First-principles data

Within PBE+D4, a freestanding sheet of BiSbSeTe₂ (remark: doubtful) is found to have an E_vac − E_VBM of 5.1 eV.
Experimentally, unstrained CaZn2P2 (trigonal P-3m1 Zintl phase) has a = 4.038, c = 6.836 Å (powder X-ray diffraction refinement). Within GGA-PBEsol, CaZn₂P₂ (space group P3̄m1) (biaxially strained by -3% in the (101̄0) plane) is found to have a c-axis lattice parameter of 6.533 Å, a crystal density of 4.366 g/cm³, a mean NN distance of 2.469 Å, a distance from phosphorus to the closest atom in its first coordination shell of 2.379 Å, a maximum first-shell P–neighbour separation r_max of 2.456 Å and a perpendicular strain ε⊥ along the (101̄0) normal of 1.565 %.
LaB₆ (space group Pm3̄m) (biaxially strained by -2% in the (111) plane) was studied in PET-MAD-S 1.6 (machine-learned potential), where its energy relative to the unstrained structure equals 6.289 meV/atom and its average in-plane normal stress (+ tensile, − compressive) equals -5.021 GPa.
In experiments on Ga0.75Al0.25N (alloy, amorphous), the optical gap is 4.1 eV (film, from transmission cutoff near 300 nm, UV-visible transmission). ordered Ga₀.₇₅Al₀.₂₅N (space group Cm) (biaxially strained by +2% in the (001) plane) was studied in PBE0@PBE, where its calculated electronic band gap equals 3.7 eV.
In experiments on unstrained Ag2HgI4 (I-4), the volume is 36.01 Å³/atom (diffraction). Within GGA-PBE, Ag₂HgI₄ (space group I4̄) (biaxially strained by +2.4% in the (001) plane) is found to have a cell volume per atom of 41 Å3/atom.
Within GGA-PBE, Pd₄Al₃Ge (space group R3) is found to have an enthalpy of formation of -0.8 eV atom⁻¹.
cubic perovskite LaAlO₃ (under uniaxial strain of -1% in the [110] direction) was studied in GGA-PBE, where its conduction-band effective mass equals 0.58 m_0.
Within GGA-PBEsol, YAg₂ScH₈ (space group I4̄) is found to have a conduction-band effective mass of 0.44 m_0.
ZnMn₃O₇ (space group R3̄) (biaxially strained by +2% in the (0001) plane) was studied in GGA-PBE, where its calculated electronic band gap equals 1.4 eV.
Within DFT-LDA, Zr2HfTiO8 (space group P1) (+0.5% biaxial strain in the (100) plane) is found to have a conduction-band effective mass of 2.25 m_0.
In experiments on Ge (P43212), the volume is 20.45 Å³/atom (diffraction). Within GFN1-xTB (tight binding), ST12 Ge is found to have a cell volume per atom of 22 Å3/atom.
When unstrained GdVO4 (I41/amd) is measured, the volume is 13.63 Å³/atom (diffraction). Within PET-OMat-S (machine-learned potential), zircon-type GdVO₄ (biaxially strained by -1% in the (110) plane) is found to have a cell volume per atom of 14 Å3/atom.
Within GGA-PBE, LaFe2NiIn6 (space group Pmmn) is found to have a largest on-site spin moment of 2.290 Bohr magnetons.
Within mBJ, HgZn₅Se₆ (space group Pm) (ε_biax = +2% in the (001) plane, all other strains zero) is found to have a calculated minimum vertical band gap of 1.832 eV.
Within PET-OMat-S (machine-learned potential), TaSi₂C₃ (space group P3m1) (biaxially strained by +0.5% in the (0001) plane) is found to have a cell volume per atom of 12 Å3/atom.
Within PBE0@PBE, ordered SnSe₁.₅S₀.₅ (space group Cm) is found to have a calculated electronic band gap of 1.8 eV.
Within GGA-PBE, Si3Ge3N8 (space group Pm) (-1.5% biaxial strain in the (001) plane) is found to have a conduction-band effective mass of 0.46 m_0.
As measured, unstrained MgCrO4 (Cmcm) has a volume of 11.78 Å³/atom (diffraction). MgCrO₄ (space group Cmcm) (under uniaxial strain of -2% in the [001] direction) was studied in PET-OMAD-S (machine-learned potential), where its cell volume per atom equals 12 Å3/atom.
Ga4PSb3 (space group P-43m) was studied in LDA+SOC (remark: doubtful), where its mean density of states in a window of roughly ±0.2 eV centred on EF equals 0.028 states/eV per atom.
Within GGA-PBEsol, BaNCTeCl (space group P2₁/m) (biaxially strained by +2.4% in the (100) plane) is found to have a calculated minimum vertical band gap of 2.841 eV.
Within GGA-PBE, TaVSe5 (space group I4mm) is found to have a cell volume per atom of 38 Å3/atom.
SnHfO₄ (space group Cmmm) was studied in GGA-PBE, where its lowest q = 0 optical phonon frequency ν_opt (minus sign if imaginary) equals 117.2 1/cm.
MgZn₂Te₃ (space group P3m1) was studied in r2SCAN meta-GGA, where its calculated electronic band gap equals 1.9 eV.
Within DFT-LDA, YAlN2 (space group P-6m2) is found to have a conduction-band effective mass of 0.16 m_0.
Within PW91, K₅LiF₆ (space group P3̄m1) is found to have a cell volume per atom of 18 Å3/atom.
Within GGA-PBEsol, Ti₂MoNiSi₄ (space group Pm) is found to have a mean density of states in a window of roughly ±0.2 eV centred on EF of 0.388 states/eV per atom.
ordered Cd₀.₄Hg₀.₆Se₀.₆Te₀.₄ (space group R3m) was studied in Stillinger-Weber (force field), where its incompressibility equals 47 GPa.
Within GGA-PBE, B₃NPAs (space group P3m1) (remark: doubtful: the gap is so narrow that the bands may be inverted) is found to have a reciprocal of the direction-averaged inverse hole effective mass of 0.284 m_0.
Within PET-OMat-S (machine-learned potential), a freestanding sheet of Cd₂AsBr (+0.8% in-plane uniaxial strain perpendicular to the shortest lattice vector) is found to have an energy relative to the unstrained structure of 0.234 meV/atom and a uniaxial membrane stress (negative in compression) of 0.218 N/m.
In experiments on unstrained InSe (R3m), the band gap is 1.26 eV (300 K, Photoluminescence). γ-InSe (space group R3m) (under uniaxial strain of +1.5% in the [112̄0] direction) was studied in PBE+D3(BJ), where its calculated electronic band gap equals 0.2 eV.
Within GGA-PBE, ordered Ge₀.₉Sn₀.₁ (space group R3m) (remark: doubtful) is found to have a mean density of states in a window of roughly ±0.2 eV centred on EF of 0.039 states/eV per atom.
Within GGA-PBEsol, FeAs2S4 (space group Pnma) (at 3 GPa) (remark: doubtful) is found to have a conduction-band effective mass of 0.38 m_0.